First-principles data

PBE gives HgCd2Zn2S5 (R3m) (+3% biaxial strain in the (0001) plane) a hole effective mass (harmonic mean over directions) of 0.282 m0, a strain energy Es of 11.96 meV/atom and a ⟨σ∥⟩ (tension positive) of 2.766 GPa.
SevenNet-l3i5+D3(BJ) (machine-learned potential) predicts that Na2ZnHfO4 (C2/m) has an E_f of -2.37 eV per atom.
PET-MAD-S 1.6 (machine-learned potential) gives low quartz (SiO2) (at 20 GPa) an atomic volume of 9.7 Å³/atom. When SiO2 (P3221) at ambient pressure is measured, the volume is 12.55 Å³/atom (diffraction).
PET-OMat-S (machine-learned potential) gives VMn5Co4 (P4/mmm) an atomic volume of 11.8 Å³/atom.